Within PBEsol, Mn4TiSc in No. 216 is found to have an atomic volume of 13 Å^3/atom. Within HISS, ordered Mg0.5Hg0.5Te in No. 115 is found to have an atomic volume of 34 Å^3/atom. B4PAs2Sb in No. 25 was studied in LDA, where its atomic volume equals 14 Å^3/atom. Within EAM (force field), AgCu5 in No. 10 is found to have an atomic volume of 13 Å^3/atom. Within MS0, BiCa2Cl in No. 166 is found to have an atomic volume of 32 Å^3/atom. beta-silicon nitride (-2.25% uniaxial strain along [11-20]) was studied in MS1, where its atomic volume equals 10 Å^3/atom. Measurements on unstrained Si3N4 (P63/m) find a volume of 10.42 Å³/atom (diffraction). Within MACE-MPA-0 (machine-learned potential), NbLu2KO6 in No. 146 is found to have an atomic volume of 14 Å^3/atom. PdV in No. 123 was studied in LDA, where its atomic volume equals 13 Å^3/atom. Within PBEsol+SOC, AlBPSb in P3m1 (+1% biaxial strain in the (0001) plane) is found to have an atomic volume of 20 Å^3/atom. Within vdW-DF2, ilmenite-type MnGeO3 in R-3 is found to have an atomic volume of 11 Å^3/atom. Measurements on MnGeO3 (Pbca) find a volume of 12.20 Å³/atom (diffraction). Within PBEsol, WTa2Si2 in No. 127 is found to have an atomic volume of 15 Å^3/atom. Within r2SCAN+rVV10, mercury(I) fluoride (HgF) in No. 139 is found to have an atomic volume of 18 Å^3/atom. As measured, it has a volume of 18.25 Å³/atom (diffraction). Within rVV10, Bi2Te2Se in No. 8 is found to have an atomic volume of 34 Å^3/atom. Within WC, BiSnCu in No. 186 is found to have an atomic volume of 24 Å^3/atom. Within optB88-vdW, ZnRuZrHf in No. 139 is found to have an atomic volume of 18 Å^3/atom. Within SG4, K2InF5 in P4/mmm is found to have an atomic volume of 20 Å^3/atom.